DFT (PBE) run on triclinic Re3S4Cl in P-1, #2 finished: net spin moment = 0.00 μB/atom
r²SCAN+rVV10 run on Li2BeBr4 in P-3m1 finished: heat of formation = -1.44 eV atom⁻¹
r²SCAN+U+rVV10 run on monoclinic Mn3W2Cl12 in Cm, #8 (remark: the magnetic order is undecided) finished: net spin moment = 0.88 μB/atom
r²SCAN+rVV10 run on tetragonal ThSn2Te4 in I-42d, #122 finished: heat of formation = -0.70 eV atom⁻¹
r²SCAN+rVV10 run on Pb2ScOsO6 in C2/m finished: largest atom-resolved magnetic moment = 1.28 μ_B, magnetisation μ0M = 0.00 T, FM stabilisation energy against the most favourable competing order = -92 meV per magnetic atom
r2SCAN meta-GGA run on orthorhombic Bi2O2(SeO3) in Cmc21, #36 finished: theoretical density = 7.76 g cm⁻³, E_hull (compound itself excluded from the hull) = 30 meV per atom, cohesive energy (E_coh) = 3.81 eV atom⁻¹
r²SCAN+D4 run on SbCl3F2 in I-4 finished: heat of formation = -1.53 eV atom⁻¹
r2SCAN meta-GGA run on cubic Fe2VGa in Fm-3m, #225, spin-restricted finished: B0 = 247 GPa
r2SCAN meta-GGA run on orthorhombic Ta3MoB8 in Fmmm, #69 finished: heat of formation = -0.59 eV atom⁻¹
r²SCAN linear response run on monoclinic Fe2O3 (diiron trioxide) in P21/m, #11, transition: Néel finished: θCW (linear response) = -1707 K; vs measured: Fe2O3 (hematite, R-3c): Curie-Weiss temperature = -2000 K
r2SCAN meta-GGA run on cubic LuMnRu2 in Fm-3m, #225 finished: largest atom-resolved magnetic moment = 3.68 μ_B, magnetisation μ0M = 0.00 T, unsigned degree of spin polarisation at EF = 0.0 %, FM stabilisation energy against the most favourable competing order = -97 meV per magnetic atom
r2SCAN meta-GGA run on tetragonal Rb2NaCrF5 in P4/mmm, #123 finished: theoretical density = 3.67 g cm⁻³, E_hull (compound itself excluded from the hull) = 106 meV per atom, cohesive energy (E_coh) = 4.05 eV atom⁻¹
r²SCAN+rVV10 run on rhombohedral ordered InTe0.5S0.5 in R3m, #160 finished: B0 = 27 GPa
r²SCAN+rVV10 run on cubic La3BiSe3 in Pm-3m, #221 finished: theoretical density = 5.91 g cm⁻³, E_hull (compound itself excluded from the hull) = 280 meV per atom, cohesive energy (E_coh) = 5.11 eV atom⁻¹
r2SCAN meta-GGA run on B-type ytterbium sesquioxide finished: heat of formation = -3.42 eV atom⁻¹; vs measured: Yb2O3 (Ia-3): formation enthalpy = -1814 kJ/mol (powder, 298 K, combustion calorimetry)
r2SCAN meta-GGA run on KLaHf2S6 in P-31m finished: B0 = 23 GPa
r2SCAN meta-GGA run on Mg2MnAs2 in P-3m1 finished: volume = 20.7 Å^3/atom
r2SCAN meta-GGA run on monoclinic HfSiP2N6 in C2/c, #15 finished: calculated energy gap = 3.29 eV
r2SCAN meta-GGA run on hexagonal Ta3Os3Be2Si in P-62m, #189 finished: theoretical density = 15.89 g cm⁻³, E_hull (compound itself excluded from the hull) = 9 meV per atom, cohesive energy (E_coh) = 7.30 eV atom⁻¹, DOS at EF = 0.46 per eV per atom
HSE06 hybrid DFT run on hexagonal ordered MnSe0.5S0.5 in P-6m2, #187 finished: heat of formation = -1.10 eV atom⁻¹
r²SCAN+rVV10 run on trigonal B5PSe2S2 in P3m1, #156 finished: heat of formation = -0.34 eV atom⁻¹
r²SCAN+rVV10 run on KNaSi8 in P2/m finished: heat of formation = 0.03 eV atom⁻¹
r2SCAN meta-GGA run on triclinic Li4TeO5 in P-1, #2 finished: B0 = 84 GPa
r2SCAN meta-GGA run on triclinic Na4TeO5 in P-1, #2 finished: theoretical density = 4.10 g cm⁻³, E_hull (compound itself excluded from the hull) = -80 meV per atom, cohesive energy (E_coh) = 3.78 eV atom⁻¹